Within SevenNet-l3i5 (machine-learned potential), BaSrTi2O6 (space group Amm2) is found to have a V/N of 12.9 Å^3/atom. Y2Sc5GaN8 (space group C222) was studied in DFT (r2SCAN), where its V/N equals 12.1 Å^3/atom. Within LDA+U, Mn2ZrSnO6 (space group R3) is found to have a V/N of 11.8 Å^3/atom. MgZn5O6 (space group P31m) (+2% biaxial strain in the (10-10) plane) was studied in DFT (LDA), where its V/N equals 11.5 Å^3/atom. Within PBE+U, CoNiZn8O10 (space group Cm) is found to have a V/N of 12.4 Å^3/atom. Ag3Cu3N2 (space group P-4m2) was studied in DFT-PBE, where its V/N equals 17.1 Å^3/atom. Within DFT-PBEsol, Pd2CuIn (space group P-6m2) is found to have a V/N of 17.4 Å^3/atom. Within WC, MgSnN2 (space group R3m) (at 10 GPa) is found to have a V/N of 13.2 Å^3/atom. Within PBE+D3(BJ), W4Se7Te (space group Cm) (-1.2% biaxial strain in the (100) plane) is found to have a V/N of 20.1 Å^3/atom. Ag2CuAl (space group P3m1) was studied in MACE-MPA-0 (machine-learned potential), where its V/N equals 16.0 Å^3/atom. MgZn2O3 (space group C2) was studied in MACE-MPA-0 (machine-learned potential), where its V/N equals 12.3 Å^3/atom. Measurements on SiC (P63mc) find a volume of 10.34 Å³/atom (diffraction). Within DFT (r2SCAN), 2H-SiC (space group P63mc) is found to have a V/N of 10.4 Å^3/atom.